compound, symmetry, system, theory, remark, result, measured
ramsdellite MnO₂(001) surface, -, 7.0 Å slab, PW91, not the ground state, theoretical band gap 0.50 eV, bulk MnO2 (P42/mnm): band gap 0.26 eV (powder)
Mn1 Se2 Zn1(101̄0) surface, P3̄m1, 13.0 Å slab, GGA-PBEsol, -, theoretical band gap 0.00 eV, -
Al1 B2 Ga1 W2, C2, "Pb_Al, 1-in-5 replacement", r2SCAN+SOC, -, density of states within about 0.4 eV of the Fermi level 0.214 states/eV per atom, -
Li2 Nb1 O6 Ta1, Amm2, -, GGA-PBEsol, -, theoretical band gap 3.41 eV, -
Ge1 Te1, Ibam, "two-dimensional (2D) nanosheet, N = 2 layers", HSE06@PBE, "doubtful: the step to a band edge, which was taken from another method's bands, may not hold here", ionization potential 4.90 eV, -
O2 Si1(110) surface, I4̄, 18.8 Å slab, r²SCAN, -, electron affinity 4.09 eV, O2 Si1 (phase not stated): electron affinity 0.9 eV
Ta1 W1(010) surface, Cmmm, 18.5 Å slab, WC, doubtful: it includes the strain energy of another functional's geometry, surface energy 2.97 J/m², -
SnPtSe4, Imma, "In substituting for Pt, 1 in 4", r²SCAN, -, substitution energy 0.23 eV, -
Al6 As3 P1 Sb2, P31m, -, GGA-PBEsol, -, volume 24.4 Å³ per atom, -
K5 P3 Sr2, I4/mmm, -, GGA-PBEsol, -, volume 32.8 Å³ per atom, -
Al2 As1 In1 N2(112̄0) surface, P3m1, 3.5 Å slab, GGA-PBEsol, -, theoretical band gap 1.78 eV, -
Ge11 Sn5, Pmm2, -, GGA-PBEsol, doubtful, density of states within about 0.4 eV of the Fermi level 0.074 states/eV per atom, -
ZnSiN2, R3m, -, GGA-PBE, -, lowest optical phonon at the zone centre (negative if imaginary) 165.1 cm⁻¹, -
willemite-II Si₃N₄, -, "Al_Si, doped with 4.17% aluminum", LDA, -, theoretical widest gap near the Fermi level 3.881 eV; theoretical gap between filled and empty levels 0.000 eV, "undoped Si3N4 (γ, spinel, Fd-3m): band gap 5.05 eV (direct)"
C4 Nb2 Ta1 Ti1, P2/m, "Hf_Nb (site 1 of 2), doped with 25% hafnium", GGA-PBE, -, density of states within about 0.4 eV of the Fermi level 0.326 states/eV per atom, -
Mo4S3Se2Te3, Cm, -, optB88-vdW, -, theoretical widest gap near the Fermi level 0.658 eV; theoretical gap between filled and empty levels 0.658 eV, -